First-principles data

r²SCAN run on TaSi3Ge4 in Pm, #6 finished: density of states within about 0.2 eV of the Fermi energy = 0.503 states/eV per atom
PBEsol run on Ti2MoNi in Fm-3m, #225, same cell size and shape as Ti2MoAl finished: density of states within about 0.2 eV of the Fermi energy = 0.591 states/eV per atom, mean carrier speed at the Fermi energy = 3.117 10⁵ m/s, maximum spin magnetic moment on a single atom = 0.000 μ_B
PBEsol run on TiRuAl5 in P4/mmm, #123 finished: density of states within about 0.2 eV of the Fermi energy = 0.420 states/eV per atom, Voigt–Reuss–Hill shear modulus = 69.25 GPa, isotropic Young's modulus in the Voigt–Reuss–Hill (VRH) scheme = 174.4 GPa, stiffness matrix element C11 = 220.6 GPa, stiffness matrix element C12 = 51.18 GPa, stiffness matrix element C13 = 82.92 GPa
r²SCAN run on BaRhSi3 in I4mm, #107 finished: density of states within about 0.2 eV of the Fermi energy = 0.365 states/eV per atom, Drude plasma energy ħω_p averaged over directions = 4.059 eV, intraband plasma energy for polarisation parallel to the basal plane = 4.007 eV, ħω_p,c = 4.160 eV, ⟨ρλ⟩ (orientational average) = 19.50 10⁻¹⁶ Ω m², bulk resistivity × MFP, basal plane = 19.76 10⁻¹⁶ Ω m²
PBEsol run on ordered ZrCuGe0.5Si0.5Sb in P-4m2, #115, same cell size and shape as Zr2Cu2GeSiAs2 finished: density of states within about 0.2 eV of the Fermi energy = 0.214 states/eV per atom
r²SCAN run on V2Cu2C in R-3m, #166 finished: density of states within about 0.2 eV of the Fermi energy = 0.745 states/eV per atom, Drude plasma energy ħω_p averaged over directions = 3.510 eV, intraband plasma energy for polarisation parallel to the basal plane = 3.469 eV, ħω_p,c = 3.592 eV, ⟨ρλ⟩ (orientational average) = 11.40 10⁻¹⁶ Ω m², bulk resistivity × MFP, basal plane = 11.21 10⁻¹⁶ Ω m²
r²SCAN run on TaNi2Cu in Pmmm, #47 finished: density of states within about 0.2 eV of the Fermi energy = 0.691 states/eV per atom, mean carrier speed at the Fermi energy = 3.755 10⁵ m/s
PBEsol run on CuNb2Sb3 in P-4m2 finished: density of states within about 0.2 eV of the Fermi energy = 0.582 states/eV per atom, Voigt–Reuss–Hill shear modulus = 82.44 GPa, isotropic Young's modulus in the Voigt–Reuss–Hill (VRH) scheme = 205.5 GPa, stiffness matrix element C11 = 207.4 GPa, stiffness matrix element C12 = 106.8 GPa, stiffness matrix element C13 = 85.13 GPa
HSE06 run on LiMgLaPd2 in I-4m2, #119, +1.6% strain along [100], no Poisson relaxation finished: density of states within about 0.2 eV of the Fermi energy = 0.452 states/eV per atom
r²SCAN run on Zr2PdPtCu2In2 in P-4m2, #115 finished: density of states within about 0.2 eV of the Fermi energy = 0.388 states/eV per atom
LDA run on ZnAsTe in Pmn2_1, #31, same cell size and shape as CoAsTe finished: density of states within about 0.2 eV of the Fermi energy = 0.383 states/eV per atom
GAM run on Sn3InO in Pm-3m, #221, (001) biaxial strain, ε = +1% finished: density of states within about 0.2 eV of the Fermi energy = 0.396 states/eV per atom, energy relative to the unstrained structure = 1.103 meV atom⁻¹, direction-averaged in-plane stress σip (positive for tension) = 0.943 GPa
r²SCAN run on Mg2Pd3Zn in P4/mmm, #123 finished: density of states within about 0.2 eV of the Fermi energy = 0.292 states/eV per atom
HSE06 run on Ti2Al5 in C2/m, #12 finished: density of states within about 0.2 eV of the Fermi energy = 0.416 states/eV per atom
mBEEF run on Ta2PdSi2 in Immm, #71, same cell size and shape as Zr2PdSi2 finished: density of states within about 0.2 eV of the Fermi energy = 0.313 states/eV per atom
LDA run on MnPt5 in Cmmm, #65 finished: density of states within about 0.2 eV of the Fermi energy = 1.146 states/eV per atom, spin polarization P close to the Fermi level = 23.71 %, maximum spin magnetic moment on a single atom = 3.632 μ_B
HSE12s+SOC run on Ta5MoSi2 in P-4m2, #115 finished: density of states within about 0.2 eV of the Fermi energy = 0.747 states/eV per atom
r²SCAN run on Ba2HgGe in Fm-3m, #225 finished: density of states within about 0.2 eV of the Fermi energy = 0.063 states/eV per atom, Voigt–Reuss–Hill shear modulus = 20.13 GPa, isotropic Young's modulus in the Voigt–Reuss–Hill (VRH) scheme = 49.71 GPa, stiffness matrix element C11 = 56.43 GPa, stiffness matrix element C12 = 18.59 GPa, stiffness matrix element C44 = 20.99 GPa
mBEEF run on HfTiNS in P6_3mc, #186 finished: density of states within about 0.2 eV of the Fermi energy = 0.413 states/eV per atom
HSE06 run on YCo4Ga in F-43m, #216, -3% strain along [001], no Poisson relaxation finished: density of states within about 0.2 eV of the Fermi energy = 0.341 states/eV per atom, spin polarization P close to the Fermi level = 20.25 %, maximum spin magnetic moment on a single atom = 2.023 μ_B, energy relative to the unstrained structure = 4.395 meV atom⁻¹, uniaxial stress (+ tensile, − compressive) = -2.835 GPa; vs experiment: unstrained YCo4Ga (alloy, P6/mmm): ordered moment = 0.7 μB (for Co, 2 K, powder neutron diffraction)
r²SCAN run on Ta2NbRe in Fm-3m, #225 finished: density of states within about 0.2 eV of the Fermi energy = 0.745 states/eV per atom, mean carrier speed at the Fermi energy = 6.266 10⁵ m/s, Drude plasma energy ħω_p averaged over directions = 7.506 eV, ⟨ρλ⟩ (orientational average) = 6.667 10⁻¹⁶ Ω m²
rev-vdW-DF2 run on ScCuPtSn in F-43m, #216 finished: density of states within about 0.2 eV of the Fermi energy = 0.385 states/eV per atom, mean carrier speed at the Fermi energy = 5.229 10⁵ m/s
PBEsol run on Mo4W3Al in Pmmm, #47, same cell size and shape as Ta4W3Al finished: density of states within about 0.2 eV of the Fermi energy = 0.827 states/eV per atom
HISS run on HfFe4Au in F-43m finished: density of states within about 0.2 eV of the Fermi energy = 0.368 states/eV per atom, spin polarization P close to the Fermi level = 15.22 %, maximum spin magnetic moment on a single atom = 3.104 μ_B
MN12-SX run on TaVSi2As2 in P4mm, #99 finished: density of states within about 0.2 eV of the Fermi energy = 0.139 states/eV per atom
optB88-vdW run on Ru4NiAl5 in P4/mmm, #123 finished: density of states within about 0.2 eV of the Fermi energy = 0.654 states/eV per atom
WC run on In2BiS in R-3m finished: density of states within about 0.2 eV of the Fermi energy = 0.506 states/eV per atom, mean carrier speed at the Fermi energy = 7.695 10⁵ m/s
SCAN+rVV10 run on TaRuIrRh in Pmmm, #47, same cell size and shape as TaRuIrCo finished: density of states within about 0.2 eV of the Fermi energy = 0.609 states/eV per atom, mean carrier speed at the Fermi energy = 5.465 10⁵ m/s
WC run on ScTi5 in P-62m, #189 finished: density of states within about 0.2 eV of the Fermi energy = 1.042 states/eV per atom
PBEsol run on Sc2GeSe in R-3m, #166, +2.25% shear deformation between [0001] and [1-100] finished: density of states within about 0.2 eV of the Fermi energy = 0.246 states/eV per atom, mean carrier speed at the Fermi energy = 5.109 10⁵ m/s, energy relative to the unstrained structure = 2.207 meV atom⁻¹, shearing stress = 1.573 GPa
HSEsol run on ScRhNiHg in F-43m, #216 finished: density of states within about 0.2 eV of the Fermi energy = 0.487 states/eV per atom, mean carrier speed at the Fermi energy = 3.930 10⁵ m/s
HSE06 run on ordered Sr0.5Ca0.5 in R-3m, #166, same cell size and shape as BaCa finished: density of states within about 0.2 eV of the Fermi energy = 1.176 states/eV per atom, mean carrier speed at the Fermi energy = 4.536 10⁵ m/s